According to DFT-PBEsol, scheelite-type BaWO4 in I41/a has a volume of 16.4 Å^3/atom. According to DFT-r2SCAN, CrCoDy2O6 in #14 has a volume of 10.6 Å^3/atom. According to DFT-PBE, V2BO4 in #227 has a volume of 8.3 Å^3/atom. According to DFT-PBE, PtIrNaP2 in #152 has a volume of 18.7 Å^3/atom. At the DFT-r2SCAN level, Zr2ZnAg2F14 in #12 shows a volume of 14.4 Å^3/atom. According to r²SCAN+rVV10, SrLiI3 in #156 has a volume of 40.2 Å^3/atom. According to DFT-r2SCAN, Sr2Ca5Ir3N8 in P4mm has a volume of 16.6 Å^3/atom. In experiments on KNaSO4 (P3m1), the volume is 13.96 Å³/atom (diffraction). According to DFT-r2SCAN, KNaSO4 in Cc has a volume of 14.4 Å^3/atom. At the DFT-r2SCAN level, Cu3NaS3 in #187 (no spin) shows a volume of 17.1 Å^3/atom. According to DFT-PBE, LaLuNi4B4 in C2 has a volume of 12.6 Å^3/atom. As measured, CsInTe2 (C2/c) has a volume of 42.56 Å³/atom (293 K, diffraction). At the DFT-r2SCAN level, CsInTe2 in I4/mcm shows a volume of 40.6 Å^3/atom. According to r²SCAN+rVV10, NaNbOBr4 in P1 has a volume of 26.6 Å^3/atom. According to r²SCAN+rVV10, InSr2TlCl6 in #38 has a volume of 30.2 Å^3/atom. According to r²SCAN+rVV10, CsInBr4 in Ama2 has a volume of 37.3 Å^3/atom. According to DFT-r2SCAN, NbAl2LaSr2O9 in #164 has a volume of 11.5 Å^3/atom. At the r²SCAN+U level, LiNi3O4 in Immm shows a volume of 8.8 Å^3/atom. According to DFT-PBE, Ti2CeNaO6 in #26 has a volume of 11.7 Å^3/atom. At the DFT-r2SCAN level, NbMgNaO4 in #74 shows a volume of 12.4 Å^3/atom. According to DFT-r2SCAN, VCuO3 in #11 has a volume of 10.9 Å^3/atom. At the r²SCAN+D4 level, PSOF7 in #2 (no spin) shows a volume of 14.7 Å^3/atom. At the DFT-r2SCAN level, NbKBr6 in #216 shows a volume of 36.5 Å^3/atom. In experiments on BaTiO3 (R3m), the volume is 12.83 Å³/atom (diffraction). According to DFT-r2SCAN, barium titanate in #14 has a volume of 13.0 Å^3/atom. At the DFT-r2SCAN level, Np2ScIr3 in P63/mmc shows a volume of 19.1 Å^3/atom. According to r²SCAN+U, Ca4UO5 in I4/m has a volume of 14.3 Å^3/atom.